Simulation summary

Formula  Space group  System  Theory  Bulk modulus [GPa]  measured
UPt2In7  I4/mmm  -  DFT-r2SCAN  88  -
Zr3B4  Immm  -  DFT-r2SCAN  197  -
BaSi₂O₂N₂  No. 36  -  r2SCAN+rVV10  110  -
In₂ZrMg  No. 123  -  DFT-r2SCAN  69  -
Ho₄O₇BCl  No. 14  -  r2SCAN+rVV10  132  -
CoFeCrSi  No. 216  -  DFT-r2SCAN  249  -
TiCaF₆  No. 225  -  DFT-PBE  56  bulk modulus = 29 GPa (powder, 295 K, high-pressure X-ray diffraction)
Os₃Hf₃Si₂As  No. 174  -  DFT-r2SCAN  233  -
Ir₂SrAs₂  No. 139  -  DFT-PBE  90  -
CrSbO₄  No. 113  -  r2SCAN+U  218  -
TlLu₃N  No. 221  -  DFT-r2SCAN  105  -
Re₂Hf  No. 194  -  DFT-r2SCAN  276  -
Nb₂Hf₂N₃  No. 166  without spin polarization  DFT-r2SCAN  260  -
AlLiS₂  No. 33  -  DFT-r2SCAN  48  -
CaBe2N2  I4/mcm  -  r2SCAN+rVV10  123  -
K₂RbBr₃  No. 139  -  r2SCAN+rVV10  17  -
Be₃Pd₂Co  No. 123  -  DFT-r2SCAN  197  -
cubic NiP₂  -  -  DFT-r2SCAN  157  -
CsHg4P3  P4/mmm  -  r2SCAN+rVV10  34  -
Pr3MgAu5  P63/mcm  -  DFT-r2SCAN  80  -
scheelite-type NaIO4  I41/a  -  DFT-PBE  25  -
OsGd₂Ge  No. 38  -  DFT-r2SCAN  91  -
RbLuS2  R-3m  -  DFT-r2SCAN  49  -
TaYCa₂O₆  No. 14  -  DFT-r2SCAN  153  -